Calculated properties

[GFN1-xTB (tight binding)] luzonite-type Ga0.75Al0.25As, (001) plane strained biaxially by +1.2%: strain energy per atom = 1.598 meV per atom, mean in-plane stress (negative in compression) = 0.861 GPa
[rVV10] ZrSeTe (P3m1, #156) (remark: doubtful: it includes the strain energy of another functional's geometry): ΔH_f = -1.05 eV atom⁻¹
[DFT (LDA)] PtTi3Ge4 (Pm, #6): electronic density of states near the Fermi level (within about 0.2 eV) = 0.513 states/eV per atom
[SevenNet-l3i5 (machine-learned potential)] Co3PdGeSi3 (Pm, #6) (remark: doubtful: it relaxed to a cell whose proportions differ from the given one's by over 8%): cell volume per atom = 12.9 A^3/atom
[CHGNet 0.3.0 (machine-learned potential)] CdAuSb (P4/nmm): cell volume per atom = 26.4 A^3/atom
[rev-vdW-DF2] plumbous bromide (P6_3mc, #186): ρ = 5.739 g/cm³, average nearest-neighbor distance ⟨d_NN⟩ = 3.058 Å, cell parameter a = 4.421 Å, c = 12.54 Å, average distance from the Br site to its 3 nearest neighbors = 3.058 Å [experimental value: PbBr2 (Pnma): density 6.66 g/cm³]
[DFT (PBE)] Mg3MnNi2 (Fd-3m): cell parameter a = 11.45 Å [experimental value: a = 11.484 Å (X-ray powder diffraction)]
[WC] yttrium orthotantalate (P-4m2, #115): calculated electronic band gap = 2.35 eV [experimental value: YTaO4 (phase not stated): optical gap 5.0 eV (luminescence excitation spectrum)]
[PET-OMAD-S (machine-learned potential)] MoTa3 (P4/mmm, #123), (001) plane strained biaxially by -1.5%: lowest ω_opt(Γ) (< 0 if imaginary) = 113.2 cm⁻¹
[DFT (PBEsol)] spinel magnesium gallium oxide (Fd-3m, #227), (001) plane strained biaxially by -2%: ρ = 5.253 g/cm³, average nearest-neighbor distance ⟨d_NN⟩ = 1.966 Å, minimum first-shell distance around O = 1.960 Å, maximum first-shell O–neighbour separation r_max = 2.022 Å, out-of-plane strain ε_⊥ for the (001) orientation = 2.450 % [experimental value: unstrained MgGa2O4 (spinel, Fd-3m): density 5.298 g/cm³ (X-ray density)]
[DFT (LDA)] P3Sb (Pm, #6): elastic Debye temperature θ_D = 319.5 K
[DFT (PBEsol)] stannic sulfide, ultrathin sheet: calculated electronic band gap = 1.54 eV